DFT results

1. Pt6CaSrO8 in Pm-3: MACE-MPA-0 (machine-learned potential) shear sound speed (polycrystalline) 2.256 km/s, Debye temperature from elastic wave velocities 323.9 K
2. MnTiSi2 in Pmn2_1: DFT-PBEsol computed band gap Eg 0.00 eV
3. GaAs, neutral As_{i} center, 32-atom cell, As-rich: PW91 (remark: doubtful: it includes the strain energy of another functional's geometry) defect formation energy 3.70 eV
4. Al3InN4 in P3m1, Ge_{Al} center (site 1 of 3), 1 in 12: MACE-MPA-0 (machine-learned potential) substitution energy E_sub 2.55 eV
5. GeSi5N8 in Pm, C_{N} center (site 1 of 8), 6.25% C: mBJ net spin magnetization integrated over the cell 1 μ_B, maximum site-projected spin moment 0.419 μ_B
6. TaW2N3 in P-6m2: LAK DOS near EF (about ±0.4 eV) 0.450 states/eV per atom
7. ZrN in P63/mmc, (10-10) surface, 5.5 Å film: DFT-PBEsol surface formation energy 2.30 J m-2
8. CoNiCu in P3m1: PET-OMat-S (machine-learned potential) modulus of rigidity (Hill average) 75.50 GPa, modulus of elasticity (Hill average) 198.3 GPa, second-order elastic constant C11 311.6 GPa, second-order elastic constant C12 129.0 GPa, second-order elastic constant C13 98.55 GPa, second-order elastic constant C33 319.5 GPa
9. Si7Ge3CSn3 in Cm: PET-MAD-S 1.6 (machine-learned potential) volume 21.8 A^3/atom
10. α-GeTe, under +1% of biaxial strain in the (0001) plane: DFT-PBEsol lattice parameter a 4.197 Å, unit cell dimension c 10.35 Å [experiment: unstrained GeTe (rhombohedral, R3m): a = 4.156, c = 10.663 Å (hexagonal axes)]
11. Sn2TiSe6 in R-3, neutral Ti_{Sn} center, 36-atom cell: PBE+D3(BJ) mean outward relaxation of the nearest neighbours around the defect -0.150 Å, maximum host-atom displacement 0.214 Å
12. vacancy-ordered double perovskite Rb2TeCl6 in Fm-3m, neutral Cl interstitial, 36-atom cell: PBEsol0 computed ε(lowest unoccupied) − ε(highest occupied) 2.637 eV, net spin magnetization integrated over the cell 1 μ_B, maximum site-projected spin moment 0.395 μ_B
13. SnSi2Ge3 in P3m1: DFT-PBEsol formation enthalpy 0.07 eV per atom
14. CuAg7O4 in R-3m, neutral Cu interstitial, 24-atom cell: DFT-r2SCAN computed ε(lowest unoccupied) − ε(highest occupied) 0.000 eV
15. SnSiGeO6 in P1: DFT-PBE modulus of rigidity (Hill average) 20.13 GPa, modulus of elasticity (Hill average) 49.43 GPa, frequency of the highest optical mode at Γ in the computed cell 969.4 cm-1, mixing energy relative to SnGe2O6 and SnSi2O6 in the C2 structure 5.133 meV per atom, ν_VRH 0.228, polycrystalline longitudinal sound velocity 3.864 km/s
16. cubic BaF2, neutral V_{Ba} center, 24-atom cell: PBEsol+D3 maximum site-projected spin moment 0.165 μ_B
17. AlAs, (110)-oriented slab, about 12 Å thick, with N for the outermost As: DFT (LDA) computed band gap Eg 0.00 eV
18. löllingite-type RuAs2(100) surface, 8.2 Å film: DFT-PBE surface formation energy 1.94 J m-2
19. rhombohedral Al4C3(10-11) surface, 5.8 Å film: DFT-PBE conduction band minimum below the vacuum level 2.58 eV
20. orthorhombic InS in Pnnm: DFT (LDA) volume 22.2 A^3/atom [experiment: volume = 23.29 Å³/atom (diffraction)]
21. Nb2S3Se in P3m1, Br substituting for Se, 1 in 4: PET-OMAD-S (machine-learned potential) (remark: doubtful: it includes the strain energy of another functional's geometry) substitution energy E_sub -0.53 eV
22. InTlS2-II(11-20) surface, 7.7 Å film: DFT-HSE06 ionisation energy 5.97 eV
23. wurtzite BP in P63mc: DFT-HSE06 computed band gap Eg 1.75 eV [experiment: BP (F-43m): band gap = 2.1 eV]
24. Rh in Fm-3m, neutral O interstitial, 27-atom cell, from the pure elements: DFT-PBEsol (remark: doubtful: it includes the strain energy of another functional's geometry) defect formation energy 0.84 eV